Calculated properties

At the GGA-PBEsol level, HfMn2O3 in P-62c shows a volume per atom of 11 A^3/atom.
According to MACE-MPA-0 (machine-learned potential), the Li-Zr-Cu-Au compound LiZrCuAu₃ in R3m, rhombohedral has a volume per atom of 18 A^3/atom.
At the r2SCAN meta-GGA level, the Rh-Ir-Pt compound Rh₂Ir₅Pt in C222, orthorhombic shows a volume per atom of 14 A^3/atom.
According to r2SCAN meta-GGA, Al2 As2 Ga3 N3 in Cm, monoclinic has a volume per atom of 15 A^3/atom.
According to rVV10, Sn3S3Se2Te in Cm has a volume per atom of 26 A^3/atom.
According to r2SCAN meta-GGA, Al₂InSb₃ (aluminum indium antimonide) in Cmc2₁, orthorhombic has a volume per atom of 31 A^3/atom.
At the r²SCAN+rVV10 level, the Ta-Ni compound Ta₅Ni₈ in R3̄m, rhombohedral shows a volume per atom of 13 A^3/atom.
At the r2SCAN meta-GGA level, As3 Ba2 Ni2 P1 V2 in C2, monoclinic shows a volume per atom of 21 A^3/atom.
At the HSE06 hybrid DFT level, Br3 Cl1 Fr1 K2 Rb1 in Pm, monoclinic shows a volume per atom of 41 A^3/atom.
At the HSE06 hybrid DFT level, SrCa₂N₂ (strontium calcium nitride) in P3̄m1, trigonal shows a volume per atom of 18 A^3/atom.
According to r2SCAN meta-GGA, the Y-Ni-Zn compound Y₂NiZn in Fm3̄m, cubic has a volume per atom of 21 A^3/atom.
According to r2SCAN meta-GGA, HfSi₂ (hafnium silicide) in P6₂22, hexagonal has a volume per atom of 16 A^3/atom. In the lab, HfSi2 (Cmcm) shows a volume of 16.23 Å³/atom (diffraction).
At the GGA-PBEsol level, As2 Ba4 N1 P1 Zn2 in Pm, monoclinic shows a volume per atom of 28 A^3/atom.
At the HSE06 hybrid DFT level, Cd4 S3 Te1 in Cm, monoclinic shows a volume per atom of 28 A^3/atom.
According to SevenNet-0 (machine-learned potential), Zr3TaN2 in Cmcm has a volume per atom of 16 A^3/atom.
According to PET-OMat-S (machine-learned potential), scheelite SrWO₄ in I4₁/a, tetragonal has a volume per atom of 15 A^3/atom.